Calculations on ScCoB4 (Pbam) with r²SCAN yield an atomic volume of 8.6 A^3/atom. Calculations on ZnSbF6 (No. 2) (ISPIN = 1) with r2SCAN+U+rVV10 yield an atomic volume of 13.2 A^3/atom. Calculations on Mg2Si2(BF4)3F9 (P3) with r²SCAN yield a total magnetic moment per atom of 0.00 μ_B/atom. Calculations on strontium nickel oxide (Sr3Ni2O6) (No. 167) with r²SCAN (remark: the magnetic order is undecided) yield a total magnetic moment per atom of 0.18 μ_B/atom. With r2SCAN+rVV10, we obtain for InBS3 (No. 14) a D_calc of 3.47 g/cm³, a decomposition energy ΔEd (compound minus competing phases) of 66 meV/atom and a cohesive energy of the solid of 4.20 eV atom⁻¹. With rev-vdW-DF2, we obtain for HfSnSe3 (R3m) a total magnetic moment per atom of 0.00 μ_B/atom. With r²SCAN, we obtain for manganese rhenium nitride (MnReN2) (No. 160) a computed bandgap energy of 0.00 eV. Calculations on Ba2HfOS3 (No. 62) with r²SCAN yield a total magnetic moment per atom of 0.00 μ_B/atom. With r²SCAN, we obtain for barium nickel telluride (BaNiTe3) (No. 11) an enthalpy of formation of -0.95 eV atom⁻¹. With r2SCAN+U, we obtain for magnesium iron osmium oxide (Mg2FeOsO6) (No. 146) an enthalpy of formation of -2.09 eV atom⁻¹. With r²SCAN, we obtain for the (210) surface of B2 FeCo (No. 221) an E_surf of 2.92 J m-2. Calculations on intermetallic Mg2WFe (No. 216) with r²SCAN yield a total magnetic moment per atom of 0.00 μ_B/atom. Calculations on the (11-26) surface of intermetallic Nb15Al3Sn2 (No. 155) with r²SCAN yield an E_surf of 2.15 J m-2. Calculations on CaHg3As6O18Br2 (P-1) with r2SCAN+rVV10 yield a D_calc of 6.57 g/cm³, a decomposition energy ΔEd (compound minus competing phases) of 22 meV/atom and a cohesive energy of the solid of 3.92 eV atom⁻¹. Calculations on CrTaO4 (chromium tantalate) (No. 47) with r²SCAN yield a bulk modulus B0 of 235 GPa. Measurements on CrTaO4 (alloy, P42/mnm) find a bulk modulus of 181 GPa. Calculations on Ta2SiO7 (No. 5) with r2SCAN+rVV10 yield a D_calc of 6.96 g/cm³, a decomposition energy ΔEd (compound minus competing phases) of 36 meV/atom and a cohesive energy of the solid of 7.22 eV atom⁻¹.